Simulation summary

spinel cobalt chromite (space group Fd-3m, cubic) was studied in r2SCAN+U, where its shear modulus of elasticity equals 82 GPa and its Young modulus equals 217 GPa.

CaMn2Sb2 (space group P-3m1) was studied in HSE06, where its E_f equals -0.70 eV/atom.

LiOH·H₂O (space group P1, triclinic) was studied in HSE06, where its theoretical Eg^dir equals 6.66 eV.

Within r2SCAN, Sr2ErRuO6 (space group P21/c) is found to have a volume per atom of 13.5 Å³ per atom. When Sr2ErRuO6 (P21/c) is measured, the volume is 13.54 Å³/atom (diffraction).

Within r2SCAN+rVV10, FeIn₂O₅H (space group P-3m1, trigonal) is found to have a net spin moment of 0.00 μ_B/atom.

Li2Co3F12 (space group P1) was studied in r2SCAN+U, where its volume per atom equals 10.8 Å³ per atom.

Within r2SCAN+D4, RhSbSe (space group Pmn2₁, orthorhombic) is found to have an E_f of -0.63 eV/atom.

Within r2SCAN, K₂LiLuF₆ (space group Fm-3m, cubic) is found to have an E_f of -3.59 eV/atom.

GdYSc₂O₆ (space group Pmc2₁, orthorhombic) was studied in PBE, where its E_f equals -3.51 eV/atom.

Within PBE, WCuB (space group Cmcm, orthorhombic) is found to have a shear modulus of elasticity of 115 GPa and a Young modulus of 296 GPa.

Within r2SCAN, ScZrPt₂ (space group Fm-3m, cubic) is found to have a volume per atom of 18.2 Å³ per atom.

Within r2SCAN, Rb2CaFe(CN)6 (space group Fm-3m) is found to have a theoretical VBM–CBM gap of 4.13 eV.

Li3CoFe5F18 (space group P321) was studied in r2SCAN+U, where its ρ equals 3.83 g/cm3.

CsNaO2 (space group Pmmn) was studied in r2SCAN, where its mass loss as O₂ in the first decomposition step equals 4.3 %.

Within r2SCAN, Y3Fe2C3 (space group I4/mmm) is found to have a maximum magnetic moment on an individual atom of 2.13 μ_B, a magnetisation μ0M of 0.00 T, an abs(P(EF)) of 0.0 % and an energy gain of the FM state over the most stable alternative spin configuration of -94 meV per magnetic atom.

UHfN₂ (space group R-3m, rhombohedral) was studied in r2SCAN, where its net spin moment equals 0.53 μ_B/atom.